DFT results

Within rev-vdW-DF2, Ba1 Sn2 (P-3m1) is found to have a total magnetic moment per atom of 0.00 μB/atom. Si4 W3 Y2 (Pnma) was studied in DFT (r2SCAN), where its modulus of rigidity (G) equals 110 GPa and its modulus of elasticity in tension equals 273 GPa. As measured, La2Sn2O7 (Fd-3m) has a formation enthalpy of -3091 kJ/mol (drop solution calorimetry with the oxides' enthalpies). Within DFT (r2SCAN), lanthanum stannate (P-1) is found to have an E_f of -2.63 eV per atom. Within r2SCAN+rVV10, ZnIn2SnSb4 (I-42m) is found to have a computed smallest valence-to-conduction band separation at the same k-point of 0.11 eV. Within DFT (r2SCAN), a neutral lanthanum vacancy defect (VLa) in Ga3 La2 Rh4 (Cmce) (La-rich) is found to have a formation energy E_f of 3.91 eV. The (10-11) face of Mo3 N2 (R-3m) was studied in the study of adsorption in HSE06+D4 (starting from r2SCAN's structures), where its energy of adsorption of hydrogen from D4-corrected HSE06 equals -1.32 eV. Within r2SCAN+U+rVV10, Ni-diopside (CaNiSi2O6) is found to have a modulus of rigidity (G) of 72 GPa and a modulus of elasticity in tension of 183 GPa. A neutral tellurium vacancy defect (VTe) in Ag1 Al1 Te4 Zn2 (I-42m) (Te-rich) was studied in r2SCAN+rVV10, where its formation energy E_f equals 2.87 eV. Within DFT (r2SCAN), Ge1 Mg6 O8 (Fm-3m) is found to have a total magnetic moment per atom of 0.00 μB/atom. C2 Nb2 Zr1 (R-3m) was studied in DFT (r2SCAN), where its crystal density equals 7.29 g/cc, its formation energy with respect to competing phases equals 3 meV/atom, its atomization energy per atom equals 7.51 eV per atom and its electronic DOS g(EF) equals 0.23 per eV per atom. Zn(N3)2 (C2) was studied in hybrid DFT (HSE06), where its computed band gap Eg equals 5.25 eV. Within DFT (r2SCAN), Tb2OsAl4Si2 (I4/mmm) is found to have a K0 of 98 GPa. When Hg1 Rb2 Sn1 Te4 (I-42m) is measured, the volume is 35.31 Å³/atom (100 K, diffraction). Hg1 Rb2 Sn1 Te4 (I-42m) was studied in r2SCAN+rVV10, where its atomic volume equals 35.8 Å³/atom. Within r2SCAN+rVV10, a neutral tellurium vacancy defect (VTe) in Cd1 Cs2 Te2 (Ibam) is found to have a vacancy-induced Δμ_tot of 0.00 Bohr magnetons. A neutral tellurium vacancy defect (VTe) in Cl6 Li2 Te1 (P321) (Te-rich) was studied in r2SCAN+rVV10, where its formation energy E_f equals 5.50 eV. Within DFT (r2SCAN), the (310) surface of ZnMnFe4O8 (F-43m) is found to have a surface energy per unit area of 1.32 J/m². murdochite-type Ni6MnO8 (Fm-3m) was studied in the filling of voids (a learned potential's choice of filling), where its lithium atoms accommodated per host formula unit equals 1. Gd2Mo3O12 (P-421m) was studied in r2SCAN+U, where its E_f equals -2.59 eV per atom. Within DFT (r2SCAN), Cu2 V1 (I4/mmm) is found to have an atomic volume of 12.3 Å³/atom. BaY2S4 (Pnma) was studied in hybrid DFT (HSE06), where its E_f equals -2.40 eV per atom. Within r2SCAN+rVV10, Ba1 F7 V1 Zn1 (P21/c) is found to have a K0 of 73 GPa. HoICl2 (C2/m) was studied in r2SCAN+D4, where its atomic volume equals 34.7 Å³/atom. B1 Ge7 Sc16 Se32 (P-43m) was studied in HSEsol, where its E_f equals -1.35 eV per atom. The (10-2) face of O8 Si2 V3 (P21/c) was studied in r2SCAN+rVV10, where its surface energy per unit area equals 1.23 J/m². Mo1 Sb2 (C2/m) was studied in DFT (r2SCAN), where its K0 equals 114 GPa. Cu1 Sb3 Si2 (Cc) was studied in hybrid DFT (HSE06), where its computed band gap Eg equals 0.09 eV. Within r2SCAN+U, a neutral oxygen vacancy defect (VO) in pyroxmangite (manganese(II) metasilicate) is found to have a vacancy-induced Δμ_tot of 0.00 Bohr magnetons. Within DFT (r2SCAN), the (11-20) face of Ga1 P1 S1 Zn1 (R3m) is found to have a surface energy per unit area of 0.73 J/m². The (112) face of Ag2 Sn2 Sr1 (I4/mmm) was studied in r2SCAN+rVV10, where its E_vac − EF equals 4.23 eV. Mg2 S5 Tl2 (P-3m1) was studied in hybrid DFT (HSE06), where its computed band gap Eg equals 1.49 eV. The (0001) face of Al1 V4 W3 (R3m) was studied in DFT (r2SCAN), where its non-dissociative H2O adsorption energy with the r2SCAN functional equals -0.87 eV. bromine mononitrate (P212121) was studied in r2SCAN+rVV10, where its crystal density equals 3.08 g/cc, its formation energy with respect to competing phases equals 37 meV/atom and its atomization energy per atom equals 3.05 eV per atom.